DFT results

crystal; symmetry; system; expt.; theory; remark; result
GaAlAsSb; #156; (0001) plane strained biaxially by +2%, remaining dimensions unchanged; -; MACE-MPA-0+D3(BJ) (machine-learned potential); -; "total energy per atom referenced to zero strain 9.478 meV atom⁻¹; average of the two in-plane principal stresses (tension taken as positive) 2.814 GPa"
TiNbN2; #25; -; -; PBEsol; without LO-TO splitting; highest-frequency Γ mode without LO–TO splitting 581 1/cm
Pb2GeSn; Pmm2; -; -; PET-MAD-S 1.6 (machine-learned potential); -; formation enthalpy 0.17 eV per atom
Pb2HgSn2Te5; #99; biaxially strained by +1% in the (001) plane; -; PET-OMAD-S (machine-learned potential); -; V/N 31.0 Å³ per atom
GeSi7; #215; biaxially strained by -2.4% in the (001) plane; -; LDA; -; V/N 19.5 Å³ per atom
MnTe; F-43m; at 3 GPa; -; PBE; doubtful; electronic density of states near the Fermi level (within about 0.2 eV) 0.471 states/eV per atom
VCrCl6; -; sheet, -0.5% uniaxial strain in its plane, at right angles to a shortest lattice vector; -; PBEsol; doubtful: the cells may differ in a second way, such as a distortion that only some of them made, so their differences needn't come from the stated change; "total energy per atom referenced to zero strain -0.528 meV atom⁻¹; in-plane uniaxial stress (+ tensile, − compressive) -0.046 N/m"
ZrO2; P42/nmc; -2.4% uniaxial strain along [001]; unstrained ZrO2 (tetragonal, P42/nmc): highest zone-centre phonon 648 cm⁻¹ (powder, Raman spectroscopy); rigid-ion Morse (force field); "doubtful: this method may have relaxed the cell to another structure than the given one; without LO-TO splitting"; highest-frequency Γ mode without LO–TO splitting 783 1/cm
KAlO2; Fd-3m; -; -; WC; -; νH 0.330
MgZn3O4; Pmm2; -; -; PBE; -; V/N 12.3 Å³ per atom
TaNbPt6; P4/mmm; -; -; PBE; -; "crystal density 18.78 g/cm3; avg. NN distance rNN 2.818 Å; cell parameter a 3.997 Å; c-axis length 7.997 Å; mean Pt-site bond distance (CN = 12) 2.826 Å"
Sc2MnSiN4; #187; -; -; PBEsol; -; net magnetization 0.53 μB/atom
NaNbO3 (sodium metaniobate); #160; biaxially strained by +2.4% in the (11-20) plane; -; PBE; -; "total energy per atom referenced to zero strain 8.742 meV atom⁻¹; average of the two in-plane principal stresses (tension taken as positive) 4.480 GPa"
ZnSiN2; P-6m2; at 12 GPa; -; r2SCAN+D3(BJ); -; V/N 10.5 Å³ per atom
MnNi; #38; ε_[010] = +3%, uniaxial; -; optB88-vdW; doubtful: the average over energy may be far from the value at the Fermi level itself, and can even change the other way; electronic density of states near the Fermi level (within about 0.4 eV) 1.256 states/eV per atom
Zn2SSe; #115; biaxially strained by -1.5% in the (110) plane; -; GLLB-SC; -; calculated VBM–CBM gap 2.64 eV
In3GaSe3S; -; atomically thin sheet; -; r2SCAN; without LO-TO splitting; highest-frequency Γ mode without LO–TO splitting 299 1/cm
Li2InPb; #225; -; -; PBEsol; -; "electronic density of states near the Fermi level (within about 0.2 eV) 0.335 states/eV per atom; G_VRH 17.06 GPa; modulus of elasticity (Hill average) 44.30 GPa; elastic stiffness coefficient c11 47.60 GPa; elastic stiffness coefficient c12 31.19 GPa; elastic stiffness coefficient c44 27.71 GPa"
Na4Br3Cl; #221; -; -; HSE06; -; calculated VBM–CBM gap 5.51 eV
Mn2Tl3V3O14; P31m; -; -; r2SCAN; -; net magnetization 0.18 μB/atom
Co3PbN; #221; -; -; PBEsol; -; K0 172 GPa
CdZnTe2; #156; ε_[11-20] = -1.5%, uniaxial; -; PBEsol; -; "cell parameter a 4.414 Å; c-axis length 7.323 Å; crystal density 5.882 g/cm3; avg. NN distance rNN 2.668 Å; shortest Te nearest-neighbour distance 2.626 Å; first-shell Te bond distance (max.) 2.788 Å"
SnSi3O8; #47; biaxially strained by -1% in the (001) plane; -; PBEsol; -; me* 0.37 m_e
CoNiSi4; #123; -; -; r2SCAN; without LO-TO splitting; highest-frequency Γ mode without LO–TO splitting 437 1/cm
NbW2MoSi8; #65; -; -; r2SCAN; -; calculated VBM–CBM gap 0.00 eV
AuCu3-type YIn3; -; -; -; MACE-MPA-0 (machine-learned potential); -; K0 55 GPa
FeCo3; #221; -; -; PBEsol; -; net magnetization 1.78 μB/atom
PtZrTiS6; -; atomically thin sheet; -; PW91; -; IP 6.20 eV
Sc2SiO5 (scandium monosilicate); #36; -; -; MACE-MPA-0 (machine-learned potential); -; K0 166 GPa
Sn2GeSi; #160; under an applied pressure of 0.5 GPa; -; GFN1-xTB (tight binding); -; softest optical mode frequency at q = 0 (negative if unstable) 35.08 1/cm
Hf2Zr2CN3; #166; -; -; PET-OMat-S (machine-learned potential); -; V/N 12.2 Å³ per atom
Ni2GeSi; #11; biaxially strained by +1% in the (001) plane; -; MACE-MPA-0 (machine-learned potential); -; "total energy per atom referenced to zero strain 1.652 meV atom⁻¹; average of the two in-plane principal stresses (tension taken as positive) 2.026 GPa"